Simulation summary

a free-standing (001) film of 3 cation layers cut from polar orthorhombic (Pca21) HfO2, polar axis c, with 2 H2O taken up on each face and 1 × (H⁺ taken off on the positive face and H⁺ added on the negative face) per 26 Å² cell | r2SCAN on r2SCAN+rVV10 geometries (remark: not checked against measurements) | surface energy γ (mean of both faces, relative to the crystal and free H2O at 0 K): -0.22 J/m2 | energy with respect to the bulk monoclinic (P21/c) phase and isolated H2O at 0 K: -59.7 meV per cation | energy of the uncleaved crystal above the bulk monoclinic phase (space group P21/c): 61.7 meV per cation | ΔE per cell for H2O uptake by the bare film (ΔE < 0 is favorable): -8.701 eV
RhSi in Pnma, (111) surface, outer planes as cut: Rh/Si2/Rh/Si at depths of 0.0/0.1/0.3/0.4 Å, axes: 5.6 × 3.1 × 6.4 Å | optB88-vdW//rev-vdW-DF2 (remark: not checked against measurements) | surface energy γ: 2.10 J/m2
tetragonal vanadium trialuminide (VAl3) in I4/mmm, #139, (001) surface plane, outer planes as cut: AlV/Al2/AlV/Al2 at depths of 0.0/2.1/4.1/6.2 Å, axes: 3.8 × 3.8 × 8.3 Å | r2SCAN+rVV10//rev-vdW-DF2 (remark: not checked against measurements) | surface energy γ (at mid-range chemical potentials): 2.58 J/m2
a free-standing (001) film of 4 cation layers cut from tetragonal (P42/nmc) ZrO2, indexed on a 3.6 × 3.6 × 5.2 Å cell, bare | PBEsol on r2SCAN+rVV10 geometries (remark: not checked against measurements) | surface energy γ (mean of both faces): 1.34 J/m2 | energy measured from that of the bulk P21/c monoclinic structure: 618.4 meV per cation | energy of the uncleaved crystal above the bulk monoclinic phase (space group P21/c): 78.7 meV per cation | absolute electrostatic potential energy difference between the vacuum regions on either side of the slab: 0.00 eV
free-standing (010) slab of polar orthorhombic (Pca21) Hf0.5Zr0.5O2 with 8 cation layers, polarization along the c axis, alternating Hf/Zr layers, coverage of 2 H2O per 27 Å² on each surface | HSE06 on r2SCAN+rVV10 geometries (remark: the same calculation in r2SCAN+rVV10 missed its lab check) | surface energy γ (mean of both faces, relative to the crystal and free H2O at 0 K): -0.03 J/m2 | integral adsorption energy per H2O, starting from the uncovered film (negative for exothermic uptake): -1.540 eV
unsupported (01-12) slab of corundum-type α-Al2O3 (space group R-3c) containing 8 cation layers, hkl in the 4.8 × 4.8 × 13.0 Å cell setting, 3 H2O/24 Å² adsorbed on each face | PBEsol on r2SCAN+rVV10 geometries (remark: the same calculation in r2SCAN+rVV10 missed its lab check) | surface energy γ (mean of both faces, relative to the crystal and free H2O at 0 K): -0.75 J/m2 | integral adsorption energy per H2O, starting from the uncovered film (negative for exothermic uptake): -1.308 eV
a free-standing (100) film of 8 cation layers cut from anatase (I41/amd) TiO2, at -2% biaxial strain, bare | LDA on r2SCAN+rVV10 geometries (remark: not checked against measurements) | surface energy γ (mean of both faces, relative to the equally strained crystal): 0.87 J/m2 | absolute electrostatic potential energy difference between the vacuum regions on either side of the slab: 0.00 eV
Pt2Si in I4/mmm, (101) surface, outer planes as cut: Pt/Pt/Si/Pt at depths of 0.0/1.7/2.5/3.3 Å, axes: 4.0 × 4.0 × 6.0 Å | r2SCAN+rVV10//rev-vdW-DF2 (remark: not checked against measurements) | surface energy γ (at mid-range chemical potentials): 3.02 J/m2
a free-standing (10-11) film of 4 cation layers cut from hexagonal (P-3m1) La2O3, indexed on a 3.9 × 3.9 × 6.1 Å cell, bare | PBEsol on r2SCAN+rVV10 geometries (remark: not checked against measurements) | surface energy γ (mean of both faces): 1.20 J/m2 | energy relative to the bulk hexagonal (P-3m1) phase: 513.7 meV per cation | absolute electrostatic potential energy difference between the vacuum regions on either side of the slab: 0.01 eV
Mo in Im-3m, (855) surface, unreconstructed, vicinal to (211) | RPBE on rescaled PBEsol geometries (remark: not checked against measurements) | surface energy γ: 2.82 J/m2; vs experiment: Mo (Im-3m): mean surface energy = 3 J/m²
a free-standing (111) film of 5 cation layers cut from cubic (fluorite, Fm-3m) CeO2, bare | PBEsol on r2SCAN+rVV10 geometries (remark: not checked against measurements) | surface energy γ (mean of both faces): 0.83 J/m2 | energy relative to the bulk cubic (fluorite, Fm-3m) phase: 263.2 meV per cation | absolute electrostatic potential energy difference between the vacuum regions on either side of the slab: 0.00 eV
freestanding (110)-oriented film of rocksalt ZnO (Fm-3m, 16 cation layers thick), before adsorption | LDA on r2SCAN+rVV10 geometries (remark: not checked against measurements) | surface energy γ (mean of both faces): 1.82 J/m2 | total energy with respect to the bulk wurtzite structure (space group P63mc): 399.3 meV per cation | energy of the crystal that it was cut from relative to the bulk wurtzite (P63mc) phase: 216.6 meV per cation | absolute electrostatic potential energy difference between the vacuum regions on either side of the slab: 0.00 eV
cubic iridium (Ir) in Fm-3m, #225, (111) surface plane, without surface reconstruction | RPBE on rescaled PBEsol geometries (remark: not checked against measurements) | surface energy γ: 2.07 J/m2